First-principles data

r²SCAN gives Pd ((001) plane strained biaxially by +0.75%) a basal-plane resistivity due to electron-phonon scattering at 300 K of 9.768 μΩ·cm, a phonon-limited electrical resistivity ρc at 300 K of 9.988 μΩ·cm, a λep of 0.403 and a mean free path of electrons at 300 K of 7.609 nm. Measurements on unstrained Pd (Fm-3m) find a resistivity of 10.8 μΩ cm (293 K). Measurements on unstrained Pd (fcc, Fm-3m) find a resistivity of 10.2 μΩ cm (298 K). r²SCAN gives tetragonal NaAlSi (space group #129) (remark: doubtful) a basal-plane resistivity due to electron-phonon scattering at 300 K of 100.6 μΩ·cm, a phonon-limited electrical resistivity ρc at 300 K of 3365 μΩ·cm, a λep of 0.311 and a mean free path of electrons at 300 K of 9.199 nm. As measured, it has a resistivity of 1660 μΩ cm (tetragonal anti-PbFCl type, in the basal plane, 300 K, electrical transport) and a resistivity of 19700 μΩ cm (tetragonal anti-PbFCl type, along c, 300 K, electrical transport). PBEsol gives hexagonal Ti₂Ga (space group #194) ((0001) plane strained biaxially by -4.5%) a basal-plane resistivity due to electron-phonon scattering at 300 K of 53.27 μΩ·cm, a phonon-limited electrical resistivity ρc at 300 K of 36.90 μΩ·cm, a λep of 0.456 and a mean free path of electrons at 300 K of 2.816 nm. PBEsol gives Ti₂CGe MAX phase (space group #194) ((0001) plane strained biaxially by +1%) a basal-plane resistivity due to electron-phonon scattering at 300 K of 15.65 μΩ·cm, a phonon-limited electrical resistivity ρc at 300 K of 21.17 μΩ·cm, a λep of 0.333 and a mean free path of electrons at 300 K of 8.242 nm. When unstrained Ti2CGe (211 MAX phase, P63/mmc) is measured, the resistivity is 30 μΩ cm (300 K). r²SCAN predicts that L10 PdAu (space group #123) has a basal-plane resistivity due to electron-phonon scattering at 300 K of 2.624 μΩ·cm, a phonon-limited electrical resistivity ρc at 300 K of 2.860 μΩ·cm, a λep of 0.127 and a mean free path of electrons at 300 K of 42.49 nm. When PdAu (alloy, Fm-3m) is measured, the resistivity is 23.53 μΩ cm (293 K, recommended value from a critical evaluation of measurements). r²SCAN gives ZrNbCN (space group P3m1) a basal-plane resistivity due to electron-phonon scattering at 300 K of 31.69 μΩ·cm, a phonon-limited electrical resistivity ρc at 300 K of 16.47 μΩ·cm, a λep of 0.281 and a mean free path of electrons at 300 K of 12.84 nm. PBEsol gives hcp Mg (space group #194) a basal-plane resistivity due to electron-phonon scattering at 300 K of 3.929 μΩ·cm, a phonon-limited electrical resistivity ρc at 300 K of 3.381 μΩ·cm, a λep of 0.235 and a mean free path of electrons at 300 K of 26.57 nm. Experimentally, it has a resistivity of 4.55 μΩ cm (hcp, single crystal, in the basal plane, 293 K), a resistivity of 3.78 μΩ cm (single crystal, along c, 293 K) and an electron–phonon coupling constant of 0.29 (hcp, tunnelling, proximity tunnel effect). PBEsol predicts that trigonal CV₂ (space group #164) has a basal-plane resistivity due to electron-phonon scattering at 300 K of 29.39 μΩ·cm, a phonon-limited electrical resistivity ρc at 300 K of 25.77 μΩ·cm, a λep of 0.159 and a mean free path of electrons at 300 K of 9.380 nm. PBEsol predicts that L12 TaCo₃ (under uniaxial strain of +2% in the [001] direction) has a basal-plane resistivity due to electron-phonon scattering at 300 K of 12.48 μΩ·cm, a phonon-limited electrical resistivity ρc at 300 K of 12.24 μΩ·cm, a λep of 0.189 and a mean free path of electrons at 300 K of 8.955 nm. PBEsol gives tetragonal NaAlGa (space group #129) (remark: doubtful) a basal-plane resistivity due to electron-phonon scattering at 300 K of 16.20 μΩ·cm, a λep of 0.566 and a mean free path of electrons at 300 K of 8.498 nm. PBEsol gives trigonal MoTiC₂ (space group #164) a basal-plane resistivity due to electron-phonon scattering at 300 K of 58.23 μΩ·cm, a phonon-limited electrical resistivity ρc at 300 K of 60.33 μΩ·cm, a λep of 0.797 and a mean free path of electrons at 300 K of 2.353 nm. r²SCAN predicts that C15 ZrZn₂ (space group #227) (under uniaxial strain of -3% in the [001] direction) (remark: doubtful) has a basal-plane resistivity due to electron-phonon scattering at 300 K of 88.68 μΩ·cm, a phonon-limited electrical resistivity ρc at 300 K of 102.1 μΩ·cm and a mean free path of electrons at 300 K of 1.333 nm. PBEsol gives W4Mo (space group R-3m) a basal-plane resistivity due to electron-phonon scattering at 300 K of 5.454 μΩ·cm, a phonon-limited electrical resistivity ρc at 300 K of 5.409 μΩ·cm, a λep of 0.304 and a mean free path of electrons at 300 K of 15.83 nm. r²SCAN predicts that rock-salt ZrC (space group Fm-3m) (+2.25% biaxial strain in the (001) plane) has a basal-plane resistivity due to electron-phonon scattering at 300 K of 22.87 μΩ·cm, a phonon-limited electrical resistivity ρc at 300 K of 20.36 μΩ·cm, a λep of 0.225 and a mean free path of electrons at 300 K of 17.32 nm. As measured, unstrained ZrC (Fm-3m) has a resistivity of 42 μΩ cm (298 K). As measured, unstrained ZrC (cubic (A1), Fm-3m) has a resistivity of 42 μΩ cm. PBEsol gives Pt ((001) plane strained biaxially by -3%) a basal-plane resistivity due to electron-phonon scattering at 300 K of 8.101 μΩ·cm, a phonon-limited electrical resistivity ρc at 300 K of 7.705 μΩ·cm, a λep of 0.579 and a mean free path of electrons at 300 K of 5.857 nm. Experiment gives unstrained Pt (Fm-3m) a resistivity of 10.6 μΩ cm (wire) and an electron–phonon coupling constant of 0.6 (empirical, from tunnelling, Tc and specific heat). PBEsol predicts that hexagonal Ti₂CS (space group #194) ((0001) plane strained biaxially by +2%) has a basal-plane resistivity due to electron-phonon scattering at 300 K of 16.21 μΩ·cm, a phonon-limited electrical resistivity ρc at 300 K of 21.57 μΩ·cm, a λep of 0.117 and a mean free path of electrons at 300 K of 18.33 nm. In experiments on unstrained Ti2CS (MAX phase, P63/mmc), the resistivity is 52 μΩ cm (300 K, residual resistivity ratio 2.3). PBEsol gives Ti₂InC MAX phase a basal-plane resistivity due to electron-phonon scattering at 300 K of 8.547 μΩ·cm, a phonon-limited electrical resistivity ρc at 300 K of 38.49 μΩ·cm, a λep of 0.127 and a mean free path of electrons at 300 K of 18.71 nm. Experimentally, it has a resistivity of 20 μΩ cm (polycrystal, 295 K). r²SCAN gives tetragonal TiTaC₂ (space group #123) a basal-plane resistivity due to electron-phonon scattering at 300 K of 15.64 μΩ·cm, a phonon-limited electrical resistivity ρc at 300 K of 14.58 μΩ·cm, a λep of 0.528 and a mean free path of electrons at 300 K of 6.430 nm. PBEsol gives tetragonal TiMoN (space group #109) (lattice fixed to that of TiMoC) (remark: doubtful) a basal-plane resistivity due to electron-phonon scattering at 300 K of 133.3 μΩ·cm, a phonon-limited electrical resistivity ρc at 300 K of 199.9 μΩ·cm, a λep of 1.614 and a mean free path of electrons at 300 K of 0.763 nm. PBEsol predicts that B2 CoAl (space group #221) ((111) plane strained biaxially by +2.25%) has a basal-plane resistivity due to electron-phonon scattering at 300 K of 4.378 μΩ·cm, a phonon-limited electrical resistivity ρc at 300 K of 4.185 μΩ·cm, a λep of 0.069 and a mean free path of electrons at 300 K of 56.85 nm. When unstrained CoAl (Pm-3m) is measured, the resistivity is 16.6 μΩ cm. PBEsol predicts that rock-salt TaC (space group #225) (under uniaxial strain of +1.2% in the [001] direction) has a basal-plane resistivity due to electron-phonon scattering at 300 K of 14.88 μΩ·cm, a phonon-limited electrical resistivity ρc at 300 K of 18.24 μΩ·cm, a λep of 0.795 and a mean free path of electrons at 300 K of 4.524 nm. Measurements on unstrained TaC (Fm-3m) find an electron–phonon coupling constant of 0.62. Measurements on unstrained TaC (fcc, Fm-3m) find a resistivity of 30 μΩ cm (pyrolytic deposit) and a resistivity of 30 μΩ cm (293 K). PBEsol predicts that D022 TiAl₃ has a basal-plane resistivity due to electron-phonon scattering at 300 K of 9.658 μΩ·cm, a λep of 0.161 and a mean free path of electrons at 300 K of 15.42 nm. Experiment gives TiAl3 (I4/mmm) a resistivity of 20 μΩ cm (film, approximate value). PBEsol predicts that Nb₂InC MAX phase has a basal-plane resistivity due to electron-phonon scattering at 300 K of 17.57 μΩ·cm, a phonon-limited electrical resistivity ρc at 300 K of 33.30 μΩ·cm, a λep of 0.330 and a mean free path of electrons at 300 K of 7.469 nm. PBEsol gives hexagonal Ti₂AlN (space group #194) ((0001) plane strained biaxially by -2.4%) a basal-plane resistivity due to electron-phonon scattering at 300 K of 14.72 μΩ·cm, a phonon-limited electrical resistivity ρc at 300 K of 21.56 μΩ·cm, a λep of 0.244 and a mean free path of electrons at 300 K of 9.287 nm. Experiment gives unstrained Ti2AlN (P63/mmc) a resistivity of 34.3 μΩ cm (300 K, residual resistivity ratio 2.8) and a resistivity of 39 μΩ cm (295 K). PBEsol predicts that tetragonal Ta₂Si (space group #140) has a basal-plane resistivity due to electron-phonon scattering at 300 K of 45.37 μΩ·cm, a phonon-limited electrical resistivity ρc at 300 K of 27.50 μΩ·cm, a λep of 0.371 and a mean free path of electrons at 300 K of 5.264 nm. Experimentally, it has a resistivity of 124 μΩ cm (C16). PBEsol predicts that tetragonal TaMo₃ (space group #123) has a basal-plane resistivity due to electron-phonon scattering at 300 K of 4.380 μΩ·cm, a phonon-limited electrical resistivity ρc at 300 K of 4.408 μΩ·cm, a λep of 0.259 and a mean free path of electrons at 300 K of 18.54 nm. r²SCAN gives cubic Li (space group #229) ((001) plane strained biaxially by -1.6%) a basal-plane resistivity due to electron-phonon scattering at 300 K of 10.14 μΩ·cm, a phonon-limited electrical resistivity ρc at 300 K of 9.488 μΩ·cm, a λep of 0.437 and a mean free path of electrons at 300 K of 12.72 nm. When unstrained Li (Im-3m) is measured, the resistivity is 8.55 μΩ cm (DC) and the resistivity is 8.47 μΩ cm (273 K). When unstrained Li (phase not stated) is measured, the electron–phonon coupling constant is 0.25 (point-contact (transport-like) lambda, free-electron model, point-contact spectroscopy). r²SCAN gives NaAu2 (space group P6/mmm) a basal-plane resistivity due to electron-phonon scattering at 300 K of 6.388 μΩ·cm, a phonon-limited electrical resistivity ρc at 300 K of 2.599 μΩ·cm, a λep of 0.217 and a mean free path of electrons at 300 K of 27.48 nm. PBEsol predicts that AuPd2In (space group P-3m1) (on the lattice of AuAg2In) has a basal-plane resistivity due to electron-phonon scattering at 300 K of 12.57 μΩ·cm, a phonon-limited electrical resistivity ρc at 300 K of 15.54 μΩ·cm, a λep of 0.349 and a mean free path of electrons at 300 K of 10.11 nm. r²SCAN gives IrAg (space group P-6m2) (on the lattice of IrCu) (remark: doubtful) a basal-plane resistivity due to electron-phonon scattering at 300 K of 13.39 μΩ·cm and a λep of 0.403. PBEsol gives trigonal VNbC (space group #156) (lattice fixed to that of TaNbC) a basal-plane resistivity due to electron-phonon scattering at 300 K of 55.10 μΩ·cm, a phonon-limited electrical resistivity ρc at 300 K of 49.00 μΩ·cm, a λep of 0.266 and a mean free path of electrons at 300 K of 5.582 nm. PBEsol predicts that anti-CdI2-type Ta₂C (under uniaxial strain of +2% in the [0001] direction) has a basal-plane resistivity due to electron-phonon scattering at 300 K of 16.55 μΩ·cm, a phonon-limited electrical resistivity ρc at 300 K of 14.06 μΩ·cm, a λep of 0.180 and a mean free path of electrons at 300 K of 17.29 nm. In experiments on unstrained Ta2C (P-3m1), the resistivity is 49 μΩ cm (293 K).